Sc₂Au₃P₄ in #166 by r²SCAN+rVV10 -> volume 20.4 Å³ per atom
LiAgTe in I-4c2, no spin by r²SCAN+rVV10 -> volume 22.0 Å³ per atom
CuAlTeSe in #9 by DFT-r2SCAN -> volume 24.4 Å³ per atom
SnVO₂ in #7 by r²SCAN+U+rVV10 -> volume 14.4 Å³ per atom
KLi3Ti2F12 in P312 by DFT-r2SCAN -> volume 32.1 Å³ per atom
rocksalt VC by DFT-r2SCAN -> volume 8.9 Å³ per atom [experiment: volume = 9.14 Å³/atom (diffraction)]
NiPd5In2 in Cmmm by DFT-r2SCAN -> volume 15.5 Å³ per atom
Ba₂WPN₅ in #11 by DFT-r2SCAN -> volume 18.9 Å³ per atom
Mg₂MoO₅ in #15 by DFT-r2SCAN -> volume 10.9 Å³ per atom
Ba₂AlOsO₆ in #225 by DFT-r2SCAN -> volume 12.4 Å³ per atom
SrPdBi₂ in #11, ISPIN = 1 by DFT-r2SCAN -> volume 28.8 Å³ per atom
BaNiAlSi₂ in #164 by DFT-r2SCAN -> volume 20.2 Å³ per atom
MgPtSn2 in R3m by DFT-r2SCAN -> volume 24.3 Å³ per atom
Ni₃GeS₅ in #61 by r²SCAN+rVV10 -> volume 16.2 Å³ per atom
CuSe in P-3m1 by r²SCAN+rVV10 -> volume 19.4 Å³ per atom [experiment: CuSe (P63/mmc): volume = 19.31 Å³/atom (diffraction)]
MgSe in #223 by r²SCAN+rVV10 -> volume 32.2 Å³ per atom